Computed values

Mn2SiO4 (space group Pnma)
functional: r2SCAN+D4
isotropic shear modulus: 51.7 GPa
isotropic Young's modulus: 137 GPa
isotropic Poisson's ratio: 0.328
elastic constant C11: 165 GPa
elastic constant C12: 96.7 GPa
elastic constant C13: 90.2 GPa
experiment: shear modulus = 54.6 GPa (ultrasonic resonance), Poisson's ratio = 0.314 (olivine, single crystal, 298 K, Hill average of single-crystal constants, resonance)

orthorhombic diantimony triselenide (space group No. 62)
functional: PBE0
Debye temperature: 141 K
experiment: Debye temperature = 240 K (80 K)

orthorhombic calcium dichloride (space group No. 58)
functional: r2SCAN+D4
lattice constant a: 6.189 Å
lattice constant b: 6.467 Å
lattice constant c: 4.140 Å
experiment: a = 6.261, b = 6.429, c = 4.167 Å (298 K, X-ray powder diffraction, on the paper's own axes)

skutterudite rhodium triarsenide
functional: r2SCAN0
volume: 19 Å³ per atom
experiment: volume = 18.86 Å³/atom (diffraction)

K2Si4O9 (space group P63/m)
functional: AM05
volume: 12 Å³ per atom
experiment: volume = 12.00 Å³/atom (diffraction)

delta-dinickel silicide
functional: DFT-PBE
formation energy: -0.5 eV per atom
experiment: formation enthalpy = -33.6 kcal/mol (δ, orthorhombic)

Tl2Cd2(SO4)3 (space group P213)
functional: PBE+D3
remark: D3 may have made this false
formation energy: -1.4 eV per atom

karrooite (magnesium dititanate) (space group No. 63)
functional: SCAN
bulk modulus: 180 GPa
experiment: bulk modulus = 158 GPa (karrooite, pseudobrookite type, disordered cations, isothermal, K' fixed at 4, high-pressure X-ray diffraction)

double perovskite lanthanum magnesium titanate
functional: DFT-PBE
calculated band gap: 3.2 eV

antifluorite dipotassium monosulfide
functional: PBE0
calculated band gap: 4.0 eV

Heusler Rh2MnSn (space group Fm-3m)
functional: DFT (r2SCAN)
lattice constant a: 6.257 Å
experiment: a = 6.252 Å (L21, 298 K)

orthorhombic BaBr2 (space group Pnma)
functional: rVV10
lattice constant a: 8.286 Å
lattice constant b: 4.967 Å
lattice constant c: 10.008 Å
experiment: a = 8.276, b = 4.956, c = 9.919 Å (quoted from Brackett et al., on the paper's own axes)

rock-salt cerium(III) nitride
functional: r2SCAN0
lattice constant a: 5.199 Å
experiment: a = 5.02 Å (NaCl type)

Cs2Hg3S4 (space group No. 72), on the r2SCAN+rVV10 structure
functional: G0W0@PBE
calculated band gap: 3.0 eV
experiment: optical gap = 2.8 eV (roughly, at an unstated temperature)

ThSi2-type barium digermanide (space group No. 141)
functional: r2SCANh
calculated band gap: 0.0 eV
experiment: BaGe2 (orthorhombic, Pnma): band gap = 1.0 eV

B1 manganous oxide
functional: rVV10
spin moment of Mn: 4.03 μB
experiment: ordered moment = 5 μB (for Mn, neutron diffraction)

KH3Se2O6 (potassium trihydrogen selenite) (space group No. 60)
functional: RPBE
volume: 17 Å³ per atom

rock-salt LiCl (space group Fm-3m)
functional: RPBE
static dielectric constant: 23
experiment: static permittivity = 11.05 (298 K, at 2 MHz)

cubic cobalt diselenide (space group No. 205)
functional: vdW-DF-cx
formation energy: -0.3 eV per atom
experiment: formation enthalpy = -105.5 kJ/mol (298.15 K, selected mean of calorimetric and electrochemical cell values)

rutile manganous fluoride
functional: vdW-DF2
isotropic shear modulus: 25.8 GPa
isotropic Young's modulus: 70.3 GPa
isotropic Poisson's ratio: 0.361
elastic constant C11: 95.8 GPa
elastic constant C12: 78.3 GPa
elastic constant C13: 67.7 GPa
experiment: shear modulus = 31.65 GPa (rutile, 300 K, Hill average of single-crystal constants, pulse ultrasonic), Poisson's ratio = 0.349 (rutile, 293 K, Hill average of single-crystal constants, pulse ultrasonic), C11 = 101.9 GPa (295 K, average of earlier room-temperature measurements), C12 = 82 GPa (single crystal, 200 K, ultrasonic velocity), C13 = 70.9 GPa (rutile, single crystal, ultrasonic light diffraction)

antifluorite dipotassium selenide (space group No. 225), on the r2SCAN+rVV10 structure
functional: G0W0@PBE
calculated least direct gap: 3.98 eV

orthorhombic ZnSiN2 (space group Pna21)
functional: DFT-PBE
lattice constant a: 5.282 Å
lattice constant b: 6.306 Å
lattice constant c: 5.070 Å
experiment: a = 5.246, b = 6.28, c = 5.022 Å (powder XRD, on the paper's own axes)

chalcopyrite LiGaTe2 (space group I-42d), on the r2SCAN+rVV10 structure
functional: GLLB-SC
calculated least direct gap: 2.94 eV
experiment: band gap = 2.31 eV (chalcopyrite)

Pb2Nb2O3(SeO3)4 (space group C2/c)
functional: MS2
formation energy: -1.5 eV per atom